Task: estimate the DFT-r2SCAN result for Lu3FeO6 (lutetium iron oxide) (Cm).
Answer: mean atomic volume 13.6 Å³ per atom

Q: What does DFT-r2SCAN give for AlBa4SbO8 (Cmmm)?
A: The net spin moment is 0.00 μB/atom.

Q: What does DFT-r2SCAN give for YbC2 (I4/mmm)?
A: The E_f is -0.29 eV per atom.
As measured, YbC2 (I4/mmm) has a formation enthalpy of -75.3 kJ/mol (298 K).

Task: estimate the DFT-r2SCAN result for Sc2RuGe2 (scandium ruthenium germanide) (C2/m).
Answer: crystal density 6.19 g/cm3, formation energy with respect to competing phases 40 meV/atom, E_coh 5.25 eV per atom and total DOS at the Fermi energy 0.56 per eV per atom

Q: What does evGW0 give for Li2PtS3 (lithium platinum sulfide) (C2/m)?
A: The calculated band-gap energy is 2.38 eV.

Q: What does r2SCAN0 give for MgB2O4 (P21)?
A: The calculated lowest direct bandgap is 9.29 eV, the crystal density is 3.33 g/cm3 and the formation energy with respect to competing phases is 39 meV/atom.

Task: estimate the r2SCAN+rVV10 result for K2Cu(SO4)2·2H2O (P21/c) (remark: the magnetic order is undecided).
Answer: largest atomic magnetic moment 0.73 μ_B, saturation magnetic polarisation Js 0.05 T and lowest energy among non-FM spin configurations, referenced to FM 0.0 meV per magnetic atom

Q: What does DFT-r2SCAN give for Nb3Ni3SiB2 (P-62m)?
A: The net spin moment is 0.00 μB/atom.

Q: What does r2SCAN+rVV10 give for Si3B18As8Se (P321)?
A: The calculated lowest direct bandgap is 1.12 eV.

Task: estimate the PBEsol+DMFT at 600 K result for Cs2MnS2 (cesium manganese sulfide) (Ibam).
Answer: share of the density of states projected onto magnetic ions at the poorer edge of that gap 0.0 %

Task: estimate the DFT-r2SCAN result for AgBiTe2 (R-3m).
Answer: mean atomic volume 29.7 Å³ per atom
When AgBiTe2 (P-3m1) is measured, the volume is 29.89 Å³/atom (diffraction).

Q: What does DFT-r2SCAN give for Sr2ZnF6 (strontium zinc fluoride) (R-3)?
A: The crystal density is 4.64 g/cm3 and the E_coh is 4.73 eV per atom.

Task: estimate the r2SCAN+U result for Rb3Co2O5 (rubidium cobalt oxide) (Ama2) (remark: the magnetic order is undecided).
Answer: saturation magnetic polarisation Js 0.06 T and lowest energy among non-FM spin configurations, referenced to FM -329.3 meV per magnetic atom

Q: What does DFT-r2SCAN give for ZrCuSi2 (zirconium copper silicide) (P4/nmm)?
A: The net spin moment is 0.00 μB/atom.

Task: estimate the DFT-r2SCAN result for La2Th2O7 (lanthanum thorium oxide) (P-4m2).
Answer: E_f -3.90 eV per atom

Task: estimate the DFT-r2SCAN result for HfZr2W6 (I41/amd).
Answer: net spin moment 0.00 μB/atom

Task: estimate the DFT-r2SCAN result for NaBC5 (Pm).
Answer: B0 122 GPa

Q: What does r2SCAN+U+rVV10 give for Cs2MnVI6 (cesium manganese vanadium iodide) (Fm-3m)?
A: The crystal density is 4.90 g/cm3 and the formation energy with respect to competing phases is 61 meV/atom.

Q: What does DFT-r2SCAN give for EuTcB4 (europium technetium boride) (Cmmm)?
A: The E_f is -0.50 eV per atom.

Task: estimate the DFT-r2SCAN result for C-type scandia.
Answer: net spin moment 0.00 μB/atom

Q: What does DFT-r2SCAN give for the Na-Pb-Sn compound Na3Pb4Sn (I4122) (ISPIN = 1)?
A: The mean atomic volume is 28.2 Å³ per atom.

Q: What does r2SCAN+U give for CaMn3O6 (calcium manganese oxide) (C2/c)?
A: The largest atomic magnetic moment is 3.30 μ_B, the saturation magnetic polarisation Js is 0.00 T and the lowest energy among non-FM spin configurations, referenced to FM is -25.1 meV per magnetic atom.

Q: What does DFT-r2SCAN give for Mg3Rh3PtBi (R-3m)?
A: The crystal density is 10.24 g/cm3, the E_coh is 4.18 eV per atom and the total DOS at the Fermi energy is 0.39 per eV per atom.

Task: estimate the r2SCAN+rVV10 result for AgTe3 (silver telluride) (Im-3m).
Answer: calculated band-gap energy 0.00 eV
In experiments on AgTe3 (phase not stated), the band gap is 0 eV (a metal, no gap).

Task: estimate the DFT-r2SCAN result for La6Ge2As7 (R-3) (ISPIN = 1).
Answer: E_f -1.38 eV per atom

Task: estimate the DFT-r2SCAN result for NaZn4As3 (sodium zinc arsenide) (R-3m).
Answer: mean atomic volume 20.2 Å³ per atom
In the lab, it shows a volume of 20.61 Å³/atom (200 K, diffraction).

Task: estimate the DFT-r2SCAN result for Be5Zn2Se2I10 (P1).
Answer: mean atomic volume 30.1 Å³ per atom

Q: What does PET-OMAD, anharmonic (SCPH), static frequency at 300 K (on a structure that the potential relaxed and DFT didn't) give for aluminium hydroxide (R3c) (temperature: 300)?
A: The static frequency of the lowest-lying zone-centre optic mode at 300 K by SCPH with a machine-learning interatomic potential is 73 cm-1.

Task: estimate the DFT-r2SCAN result for KGaC2O6 (R-3).
Answer: modulus of rigidity 34 GPa and modulus of elasticity in tension 88 GPa

Task: estimate the DFT-r2SCAN result for the Th-Mn-Zn compound ThMn2Zn2 (I4/mmm).
Answer: largest atomic magnetic moment 3.92 μ_B, saturation magnetic polarisation Js 0.00 T, absolute value of the spin polarization at EF 0.0 % and lowest energy among non-FM spin configurations, referenced to FM -108 meV per magnetic atom

Task: estimate the DFT-PBE result for the Sr-Pt-Cd compound SrPtCd (Pnma).
Answer: net spin moment 0.00 μB/atom

Q: What does r2SCAN+rVV10 give for TiGeSi (Cmcm)?
A: The E_f is -0.51 eV per atom.